At the HSE12s level, La2NiP2 (I4/mmm, No. 139) shows a wavenumber of the lowest-lying optical phonon at the Brillouin zone centre (negative if imaginary) of 66.87 cm-1.
According to evGW0@r2SCAN, Ag3TaSe2Te2 (Cmm2, No. 35) has a calculated Eg^dir of 3.007 eV.
At the HSE06 hybrid DFT level, ZnPb5Se6 (C2/m) shows a calculated Eg^dir of 1.384 eV.
At the r2SCAN+D3(BJ) level, NaLiCdO2 (C2/m, No. 12) ((001) biaxial strain, ε = +2.25%) shows a ΔE vs. the undeformed cell of 5.047 meV/atom and a mean in-plane stress σ∥ (positive = tensile) of 2.776 GPa.
At the r2SCAN+SOC level, SrLiZn2Ga (Imm2) shows a cell volume per atom of 21.1 Å^3/atom.
According to DFT-LDA, MgCu2SiS4 (Pmn21) (-2.4% biaxial strain in the (010) plane) has a cell volume per atom of 17.5 Å^3/atom. When unstrained MgCu2SiS4 (Pmn21) is measured, the volume is 18.83 Å³/atom (293 K, diffraction).
According to r2SCAN+D3(BJ), Au2In2Se3S (Pm, No. 6) has a ΔEf of -0.46 eV atom⁻¹.
According to r2SCAN meta-GGA, ordered Mg0.2Zn0.8O (I-4, No. 82) has a CBM effective mass of 0.24 m₀.
According to BEEF-vdW, AlGaTe3 (Cmc2_1, No. 36) (remark: doubtful) has a CBM effective mass of 0.30 m₀.
At the rVV10 level, TaGaSeCl4 (C2, No. 5) (remark: without LO-TO splitting) shows a top zone-centre optical mode of 346 cm-1.
At the GGA-PBEsol level, ordered K0.2Na0.8Br (R-3m, No. 166) (lattice fixed to that of KNa4Cl5) (remark: without LO-TO splitting) shows a top zone-centre optical mode of 235 cm-1.
At the HSE06 hybrid DFT level, Ir5Ni (P4/mmm, No. 123) shows a density of states N(E) averaged over approximately EF ± 0.2 eV of 0.664 states/eV per atom.